Computed values

Q: What does rVV10 give for SnGeTe2 [Pmn21] (-0.75% biaxial strain in the (010) plane)?
A: The volume is 31.6 Å³ per atom.

Q: What does DFT-PBEsol give for wolframite-type scandium tantalate (-4.5% (001) biaxial strain)?
A: The volume is 10.9 Å³ per atom.

Q: What does DFT (LDA) give for MgSiSb2 [Pna21]?
A: The volume is 29.6 Å³ per atom.

Q: What does rigid-ion Morse (force field) give for tetragonal CaAl2ZrO6 [I-42m] (at p = 5 GPa)?
A: The volume is 9.7 Å³ per atom.

Q: What does rev-vdW-DF2 give for PbBeSSe [P63mc]?
A: The volume is 22.3 Å³ per atom.

Task: estimate the DFT-PBE result for ZnHgSeTe [Pmm2] (+4.5% biaxial strain in the (001) plane).
Answer: volume 30.8 Å³ per atom

Q: What does DFT (LDA) give for hexagonal W2SSe3 [P-6m2] (uniaxial strain ε = -3% along [11-20])?
A: The volume is 18.5 Å³ per atom.

Task: estimate the PBE+D3(BJ) result for monoclinic ZrCl4 (zirconium tetrachloride) [P2/c] (-0.75% (010) biaxial strain).
Answer: volume 27.3 Å³ per atom
Experiment gives unstrained ZrCl4 (P2/c) a volume of 27.82 Å³/atom (diffraction).

Q: What does optB88-vdW give for monoclinic Si4GeC2Sn [Pm] (+3% (100) biaxial strain)?
A: The volume is 17.9 Å³ per atom.

Task: estimate the DFT-PBE result for tetragonal MgTi11Si8 [P4/m] (-1.6% (001) biaxial strain).
Answer: volume 15.2 Å³ per atom

Q: What does DFT-PBE give for tetragonal Bi2Pd [I4/mmm]?
A: The volume is 25.5 Å³ per atom.
In experiments on it, the volume is 24.46 Å³/atom (diffraction).

Task: estimate the PBE+D3(BJ) result for monoclinic ScSb3SeTe5 [Pm].
Answer: volume 29.9 Å³ per atom

Q: What does CHGNet 0.3.0 (machine-learned potential) give for orthorhombic CdSeO4 (cadmium selenate) [Cmcm]?
A: The volume is 15.2 Å³ per atom.

Q: What does DFT-PBEsol give for In2CS [P3m1] (+2% biaxial strain in the (0001) plane)?
A: The volume is 21.2 Å³ per atom.

Task: estimate the PET-OMat-S+D3(BJ) (machine-learned potential) result for orthorhombic TaNb2BiO10 [Amm2].
Answer: volume 18.1 Å³ per atom

Q: What does DFT-PBEsol give for tetragonal Ti2WN3 [I4/mmm]?
A: The volume is 9.5 Å³ per atom.

Task: estimate the MACE-MPA-0 (machine-learned potential) result for orthorhombic Ca2CuO3 (dicalcium cuprate) [Immm].
Answer: volume 12.9 Å³ per atom
When it is measured, the volume is 12.56 Å³/atom (diffraction).

Task: estimate the rSCAN result for 3C-silicon carbide.
Answer: volume 10.3 Å³ per atom
When it is measured, the volume is 10.35 Å³/atom (diffraction).

Task: estimate the DFT-PBEsol result for trigonal CdZnSeTe [P3m1] (-0.5% (0001) biaxial strain).
Answer: volume 27.9 Å³ per atom

Task: estimate the rev-vdW-DF2 result for trigonal W4SeTe7 [P3m1].
Answer: volume 24.8 Å³ per atom

Q: What does DFT-PBEsol give for hexagonal HfZr5O6 [P-6]?
A: The volume is 12.5 Å³ per atom.

Task: estimate the PBEsol+U result for TiSiO4 [Cmmm].
Answer: volume 9.2 Å³ per atom

Task: estimate the DFT-PBE result for tetragonal V3Fe3Ga2C2 [P-4m2].
Answer: volume 11.7 Å³ per atom

Q: What does DFT-PBE give for tetragonal Pt6GaPb [P4/mmm]?
A: The volume is 16.5 Å³ per atom.

Task: estimate the GFN1-xTB (tight binding) result for Ga7AlN2As6 [R3].
Answer: volume 18.8 Å³ per atom

Task: estimate the PET-OMat-S (machine-learned potential) result for monoclinic MoGeSi [P21/m] (uniaxial strain ε = +1% along [100]).
Answer: volume 15.3 Å³ per atom

Task: estimate the GFN1-xTB (tight binding) result for SiGe [P3m1] (+1% biaxial strain in the (10-10) plane).
Answer: volume 23.3 Å³ per atom

Task: estimate the DFT (r2SCAN) result for rhombohedral GdGaO3 (gadolinium orthogallate) [R3c].
Answer: volume 11.2 Å³ per atom

Task: estimate the DFT-PBE result for tetragonal Pb2MgMoO6 [I4/m] (-3% (001) biaxial strain).
Answer: volume 12.6 Å³ per atom

Q: What does DFT-PBEsol give for monoclinic Al4As3Sb [Cm]?
A: The volume is 24.4 Å³ per atom.

Q: What does DFT (LDA) give for tetragonal Cs2HgF4 [I4/mmm]?
A: The volume is 20.6 Å³ per atom.

Task: estimate the DFT-PBE result for hexagonal IrPtAu2 [P-6m2].
Answer: volume 16.5 Å³ per atom